Simulation summary

| formula | symmetry | case | experiment | theory | remark | highest zone-center phonon frequency [cm-1] |
|---|---|---|---|---|---|---|
| Cd4SSeTe2 | Cm | - | - | PBEsol | without LO-TO splitting | 261 |
| CdIn2O6Sn | R3 | +3% uniaxial strain along [1-100] | - | PBEsol | without LO-TO splitting | 591 |
| CaSn2 | P-3m1 | - | - | PET-MAD-S 1.6 (machine-learned potential) | without LO-TO splitting | 172 |
| CaGaSc | P4/nmm | - | - | PBEsol | without LO-TO splitting | 220 |
| P2W | C2/m | -1.5% biaxial strain in the (100) plane | unstrained P2W (C2/m): highest zone-centre phonon 508 cm⁻¹ (single crystal, Raman scattering) | PET-OMat-S (machine-learned potential) | without LO-TO splitting | 459 |
| Be3Se5TeZn3 | P3m1 | - | - | r²SCAN | without LO-TO splitting | 544 |
| MgRhRuZr | F-43m | - | - | HSEsol | without LO-TO splitting | 314 |
| AsBa3H3Mg3Sb2 | R3 | - | - | MACE-MPA-0 (machine-learned potential) | without LO-TO splitting | 921 |
| MoO8V2 | Cmm2 | -1% uniaxial strain along [100] | - | r²SCAN | without LO-TO splitting | 1012 |
| Cd2MgSe3 | Cmc2_1 | +1% biaxial strain in the (001) plane | - | r²SCAN | without LO-TO splitting | 275 |
| Al3As2InSb2 | R3m | +1.5% biaxial strain in the (0001) plane | - | r²SCAN | without LO-TO splitting | 361 |
| MoO4W | R3m | - | - | r²SCAN+rVV10 | without LO-TO splitting | 749 |
| NbPd6Sb | P4/mmm | - | - | PBEsol | without LO-TO splitting | 205 |
| B2 CoGa | - | +3% biaxial strain in the (111) plane, other dimensions held | - | LDA | without LO-TO splitting | 245 |
| Au2BaPd3 | P6/mmm | - | - | PBEsol | without LO-TO splitting | 207 |
| high-pressure clinoenstatite (MgO3Si) | - | - | MgO3Si (R-3): highest zone-centre phonon 802 cm⁻¹ (powder, 293 K, Raman spectroscopy) | HSE06 | without LO-TO splitting | 1076 |
| CaIn2O4 | Fd-3m | - | - | SevenNet-0 (machine-learned potential) | without LO-TO splitting | 552 |
| NbNi2 | Fd-3m | - | - | PBEsol | without LO-TO splitting | 397 |
| In2Ga5N4As3 | Cm | - | - | r²SCAN | without LO-TO splitting | 611 |
| CoSb2-type IrN2 | - | -0.75% uniaxial strain along [100] | - | B3LYP+SOC | without LO-TO splitting | 917 |
| Pt2S3Se3V | P3m1 | - | - | r²SCAN+rVV10 | without LO-TO splitting | 343 |
| CuRbS | I4/mmm | started as I4/mmm | - | r²SCAN | without LO-TO splitting | 414 |
| Ag2Cl4CsTl | P2/m | - | - | PBEsol | without LO-TO splitting | 200 |
| AsNbP | C2/m | +1.2% shear strain between [001] and [010] | - | r²SCAN | without LO-TO splitting | 375 |
| Cu3Au-type Pt3V | - | - | - | PBEsol | without LO-TO splitting | 186 |
| CuO | P4_2/mmc | +4.5% biaxial strain in the (100) plane | unstrained CuO (monoclinic tenorite, C2/c): highest zone-centre phonon 633.5 cm⁻¹ (powder, in situ Raman) | r²SCAN | without LO-TO splitting | 471 |
| MoNi2Pt | Pmm2 | - | - | PBEsol | without LO-TO splitting | 263 |
| Ag2HgSSnTe3 | Cm | - | - | LDA | without LO-TO splitting | 289 |
| AsGa4NP2 | Cm | +2.4% biaxial strain in the (001) plane, other dimensions held | - | PBEsol | without LO-TO splitting | 529 |
| Al3N2P | I-4m2 | - | - | PBEsol | without LO-TO splitting | 645 |
| ScHfN | P-6m2 | - | - | PBEsol | without LO-TO splitting | 579 |
| Rb2PdH6 | Fm-3m | - | - | LDA | without LO-TO splitting | 1961 |